Computed values

Q: What does MS2 give for B2 RhGa (Pm-3m)?
A: The volume per atom is 13.4 Å³/atom.
When it is measured, the volume is 13.55 Å³/atom (diffraction).

Q: What does BLYP give for tetragonal Na3PS4 (P-421c)?
A: The unit-cell parameter a is 7.157 Å and the c is 7.308 Å.
Measurements on it find a = 6.952, c = 7.076 Å (tetragonal, diffraction).

Q: What does DFT (PBE) give for B-type Sm2O3?
A: The formation energy per atom is -3.38 eV atom⁻¹.
In experiments on it, the formation enthalpy is -1823 kJ/mol (powder, 298.15 K, assessed combustion and solution calorimetry).

Q: What does revPBE give for C15 Rh2Sm?
A: The volume per atom is 18.7 Å³/atom.
Experimentally, it has a volume of 17.61 Å³/atom (diffraction).

Task: estimate the DFT (PBEsol) result for AuRbCl4 (C2/c).
Answer: volume per atom 29.2 Å³/atom
Experimentally, AuRbCl4 (C2/c) has a volume of 29.33 Å³/atom (diffraction).

Task: estimate the DFT (PBEsol) result for LiNbO3-type TaLiO3.
Answer: formation energy per atom -2.77 eV atom⁻¹
Measurements on it find a formation enthalpy of -1419.2 kJ/mol (hexagonal, 298 K).

Q: What does DFT (PBE) give for Cs2Sb (Pnma) (remark: it relaxed far from the starting structure)?
A: The volume per atom is 51.3 Å³/atom.
As measured, Cs2Sb (Pnma) has a volume of 46.27 Å³/atom (diffraction).

Q: What does PBE0 give for Cu2ZnGeSe4 (I-4) (on the r2SCAN structure)?
A: The theoretical minimum direct energy gap is 1.66 eV.
In experiments on Cu2ZnGeSe4 (I-4), the band gap is 1.38 eV (powder, diffuse reflectance).

Task: estimate the r2SCAN meta-GGA result for russellite WBi2O6.
Answer: formation energy per atom -1.83 eV atom⁻¹
In experiments on WBi2O6 (Pca21), the formation enthalpy is -1441 kJ/mol (oxide-melt solution calorimetry).

Q: What does DFT (PBEsol) give for CuBaSF (P4/nmm)?
A: The unit-cell parameter a is 4.037 Å and the c is 8.955 Å.
Experiment gives CuBaSF (P4/nmm) a = 4.123, c = 9.033 Å.

Task: estimate the revPBE+D3 result for Ru4CeSb12 (Im-3) (remark: in its own antiferromagnetic order).
Answer: net magnetic moment μ 0.00 μB/atom

Task: estimate the r2SCAN meta-GGA result for ZnBa2Si2O7 (C2/c).
Answer: static dielectric constant ε0 9.0
When it is measured, the static permittivity is 7.5 (ceramic, microwave frequency).